Computed values

| Compound | Symmetry | System | Theory | Volume per atom [Å3/atom] | experiment |
|---|---|---|---|---|---|
| YNa₂CsCl₆ | R3, rhombohedral | - | PET-OMAD-S (machine-learned potential) | 29.3 | - |
| Ag₃RbTe₂ | P3̄m1, trigonal | (0001) plane strained biaxially by +0.8% | r²SCAN+D4 | 35.3 | unstrained Ag3RbTe2 (C2/m): volume = 28.47 Å³/atom (diffraction) |
| FeNi2Te4 | C2/m | - | SevenNet-0 (machine-learned potential) | 20.2 | - |
| Bi4As2TeSe3 | Cm | - | DFT-PBEsol | 27.7 | - |
| TiSc₂O | Cmmm, orthorhombic | - | BEEF-vdW | 16.4 | - |
| Ru₂LaMgGe₂ | P4mm, tetragonal | - | rMS-RPBEl | 19.9 | - |
| Pt₃Ba | R3̄m, rhombohedral | - | PET-OMat-S (machine-learned potential) | 25.3 | - |
| PbAlRe | P4/nmm, tetragonal | - | DFT-PBEsol | 18.8 | - |
| FrGaO2 | I-42d | - | DFT-PBEsol | 18.1 | - |
| Pd₂Pt | P3̄m1, trigonal | (0001) plane strained biaxially by +1% | HSE12s | 15.0 | - |
| Hg5Cu | P4/mmm | - | TM | 20.7 | - |
| InMgRh₂ | P4/mmm, tetragonal | - | DFT-PBEsol | 15.4 | - |
| In₆N₃PAs₂ | P31m, trigonal | - | PET-MAD-S 1.6 (machine-learned potential) | 21.0 | - |
| ScAg2Ga2 | I4/mmm | - | revTPSS | 18.0 | - |
| Ag2InBSe4 | I-4 | - | DFT-PBEsol | 22.8 | - |
| Y₃As₂Se | C2/m, monoclinic | - | DFT-PBEsol | 23.5 | - |